First-principles data

We ran GGA-PBE on Cr$_3$Fe$_3$Sn$_2$ (space group P-6m2, No. 187) (-2% strain applied along the [0001] axis) and found that its volume per atom is 14 A^3/atom.
When PbSnSTe (space group Pmm2) is calculated with PET-OMAD-S (machine-learned potential), the volume per atom is 29 A^3/atom.
When Si$_2$CGe (space group P3m1, No. 156) (under 4 GPa) is calculated with GGA-PBE, the volume per atom is 15 A^3/atom.
We ran GGA-PBEsol on Rb2S3 (space group Cmc21) and found that its volume per atom is 29 A^3/atom. Experiment gives it a volume of 30.28 Å³/atom (diffraction).